DFT results

1. δ3-MoN: rev-vdW-DF2 V/N 10 Å³/atom [lab value: volume = 10.01 Å³/atom (diffraction)]
2. A15 Mo₃Si: rev-vdW-DF2 V/N 15 Å³/atom [lab value: volume = 14.58 Å³/atom (diffraction)]
3. VF5 in Pnma: rev-vdW-DF2 (remark: has imaginary modes) V/N 14 Å³/atom [lab value: volume = 14.16 Å³/atom (diffraction)]
4. wurtzite CuH: rev-vdW-DF2 V/N 8 Å³/atom [lab value: volume = 8.36 Å³/atom (diffraction)]